GGA-PBEsol gives face-centered cubic Li a length of lattice vector a of 4.325 angstrom, a density ρ of 0.570 g cm⁻³, a mean nearest-neighbor separation of 3.058 angstrom and a closest interatomic contact involving lithium of 3.058 angstrom. When it is measured, a = 4.41 Å (polycrystal, 77 K, X-ray diffraction) and the density is 0.5445 g/cm³ (ccp, 78 K). GGA-PBEsol gives Mg5Zn2O7 (space group C2/m) (+3% biaxial strain in the (100) plane, other dimensions held) (remark: doubtful) a hole eff. mass (directional harmonic avg.) of 1.432 m_0. optB88-vdW predicts that ordered In0.5Al0.5N (space group P-6m2) has a calculated direct band gap of 1.388 eV. Experiment gives In0.5Al0.5N (alloy, wurtzite, P63mc) an optical gap of 2.56 eV (film, sputtered on sapphire, degenerate n-type 10^20-10^21 cm-3, Burstein-Moss shifted). PET-MAD-S 1.6 (machine-learned potential) predicts that Al3NPAs (space group Imm2) has an average volume per atom of 17.2 Å³/atom. r2SCAN+rVV10 predicts that WGeO4 (space group Pnna) has an average volume per atom of 12.9 Å³/atom. GGA-PBE gives Ta3VO10 (space group Pm) an average volume per atom of 13.7 Å³/atom. GGA-PBE gives a sheet of NiO (on the lattice of SnO) a mean nearest-neighbor separation of 1.925 angstrom, a vertical distance between the top and bottom atoms of 0.004 angstrom and an average of the 4 shortest interatomic distances from the Ni site of 1.925 angstrom. GGA-PBEsol predicts that CsTe2O6 (space group R-3m) (+2% biaxial strain in the (11-20) plane) has an average volume per atom of 16.3 Å³/atom. In experiments on unstrained CsTe2O6 (R-3m), the volume is 15.51 Å³/atom (110 K, diffraction).